Computed values

1. LiMnAsO4 in Pnma, +0.5% uniaxial strain along [001]: PET-OMat-S (machine-learned potential) (remark: not the ground state) volume 12 Å³ per atom
2. NbMnLiO$_{4}$ in No. 95: GGA-PBE volume 12 Å³ per atom
3. Ba2LaAsO6 in C2/m, on the lattice of Ba2LaSbO6: WC (remark: doubtful) electron effective mass 0.50 electron masses
4. PtSeS in P3m1, +1.5% biaxial strain in the (0001) plane: r2SCAN+D3(BJ) strain normal to the (0001) plane -3.227 %
5. AlY$_{3}$O$_{6}$ in No. 8, +2.4% biaxial strain in the (001) plane: HSE06@PBE calculated band gap 5.4 eV
6. CuNbO3 in R-3c, -2.4% uniaxial strain along [1-100]: GGA-PBE calculated band gap 0.3 eV; vs experiment: unstrained CuNbO3 (monoclinic, C2/m): band gap 2.0 eV
7. Ti in Fm-3m: GGA-PBEsol volume 17 Å³ per atom; vs experiment: Ti (P63/mmc): volume 17.66 Å³/atom (diffraction)
8. Ge5SiN8 in I-4, +6.75% shear strain between [100] and [001]: HSE06@PBE calculated band gap 3.0 eV
9. Cr$_{2}$SiO$_{4}$ (chromium(II) orthosilicate) in No. 70, -3% uniaxial strain along [001]: GGA-PBE calculated smallest direct gap 1.726 eV
10. Si4CGe3 in Amm2, -1.5% uniaxial strain along [100]: GFN1-xTB (tight binding) density of states within about 0.2 eV of the Fermi level 0.157 states/eV per atom, energy relative to the unstrained cell 1.340 meV/atom, uniaxial stress, positive in tension -1.495 GPa
11. B1 sodium fluoride: SevenNet-l3i5 (machine-learned potential) formation energy -2.8 eV per atom; vs experiment: formation enthalpy -571 kJ/mol (298 K)
12. hexagonal lanthanum oxysulfide in No. 164, +1.5% biaxial strain in the (0001) plane: RPBE energy relative to the unstrained cell 4.179 meV/atom, mean in-plane stress, positive in tension 2.134 GPa